Formula; Symmetry; System; Method; Remark; Result; experiment
rock-salt LaS; -; -; DFT (PBEsol); -; volume 24 Å³/atom; volume = 25.08 Å³/atom (diffraction)
PtNb2Se6; C2/m; -0.8% isotropic strain within the (010) plane; r²SCAN+D3(BJ); -; "density of states within about 0.2 eV of the Fermi level 0.173 states/eV per atom; energy relative to the unstrained cell 1.145 meV/atom; mean in-plane stress, positive in tension -0.926 GPa"; -
C6F4I2; P21/c; +2% isotropic strain within the (001) plane; DFT (LDA); -; calculated smallest direct gap 2.613 eV; -
SnSi4O9; C2; -; r²SCAN+rVV10; doubtful; mean electron mass 1.41 m_e; -